crystal, space group, case, method, remark, result, experiment
CdSrO2, R-3m, -, vdW-DF2, -, theoretical band gap 1.4 eV, -
InMgSrBa, F-43m, -, PBEsol, -, density of states within about 0.2 eV of the Fermi level 0.859 states/eV per atom; mean Fermi velocity 3.648 10⁵ m/s; shear modulus (Hill average) 14.79 GPa; Young's modulus (Hill average) 36.86 GPa; elastic constant C11 33.39 GPa; elastic constant C12 19.58 GPa, -
Pb2GeSiSe8, C2/m, -, PBEsol, -, volume 25 Å³/atom, -
TlCaSbI4Br2, C2, -, CAM-B3LYP, -, theoretical smallest direct gap 5.475 eV, -
SrO3, Aea2, -, r2SCAN, without LO-TO splitting, top optical phonon 918 cm-1, -
RhAcH6, R-3m, -, PET-OMat-S (machine-learned potential), -, volume 10 Å³/atom, -
ScAgGa, P-6m2, -, r2SCAN, -, "resistivity times mean free path, ρλ (in the basal plane) 16.39 10⁻¹⁶ Ω m²; resistivity times mean free path, ρλ (along c) 6.368 10⁻¹⁶ Ω m²", -
AlGaInBN4, I-4, -, SOGGA, -, mean electronic relative permittivity 6.181; long-wavelength refractive index (mean over directions) 2.486; birefringence (extraordinary less ordinary index) 0.030, -
paraguanajuatite (Bi2Se3), -, uniaxial [0001] strain of -1.5%, PET-OMAD-S+D3(BJ) (machine-learned potential), -, "energy relative to the unstrained cell 0.711 meV/atom; uniaxial stress, positive in tension -0.573 GPa", -
Ag2SrCdCl6, R3, -, PBEsol, -, energy of formation -1.3 eV/atom, -
ZnMg3O2S2, C2, -, PBEsol, doubtful, hole mass (harmonic mean over directions) 4.182 m_e, -
Ir2Zr2Ca, I4/mmm, -, HSE06, -, energy of formation -0.8 eV/atom, -
Cu2MgSiS3Se, Cm, -, SevenNet-0 (machine-learned potential), -, volume 20 Å³/atom, -
Hg5SSe4, I-4m2, using the Cd5SSe4 cell parameters, PBEsol, -, theoretical band gap 0.0 eV, -
ZnAu2SiTe4, I-4, -, LDA, -, volume 28 Å³/atom, -
Al3Ni2, Immm, "+2% biaxial strain in the (100) plane, other dimensions held", optB88-vdW, -, density of states within about 0.2 eV of the Fermi level 0.438 states/eV per atom, -
β-HgS, F-43m, uniaxial [001] strain of +1%, HSEsol, -, theoretical band gap 0.3 eV, "HgS (F-43m): optical gap = 0.54 eV (film, absorption edge from transmission and reflection)"
Ni6TiSi4, P-6m2, -, r2SCAN, -, density 6.596 g/cm³; mean distance to the nearest neighbour 2.280 Å; lattice constant a 6.527 Å; lattice constant c 3.496 Å; mean distance from the Ti site to its 12 nearest neighbours 2.810 Å, -
TaNb2VC4, P3m1, on the lattice of TaNb2SiC4, BEEF-vdW, -, density of states within about 0.2 eV of the Fermi level 0.426 states/eV per atom, -
LaBa3O4, C2/m, -, PBEsol, -, density of states within about 0.4 eV of the Fermi level 0.226 states/eV per atom, -
1T-HfSe2, -, -, r2SCAN+D3(BJ), -, volume 25 Å³/atom, -
cubic ZrCaF6, Fm-3m, "+2.4% (001) biaxial strain, out-of-plane dimension fixed", r2SCAN, -, lowest optical phonon at the zone centre (negative if imaginary) 56.87 cm⁻¹; mean electronic relative permittivity 1.870; long-wavelength refractive index (mean over directions) 1.367; birefringence (extraordinary less ordinary index) 0.000, -
CuRuMo2, Cmmm, -, PBEsol, -, Poisson's ratio (Hill average) 0.317; longitudinal speed of sound in a polycrystal 6.251 km/s; transverse speed of sound in a polycrystal 3.237 km/s; elastic Debye temperature 449.2 K, -
PdNiSi4, P4/mmm, -, LDA, doubtful, density of states within about 0.4 eV of the Fermi level 0.304 states/eV per atom, -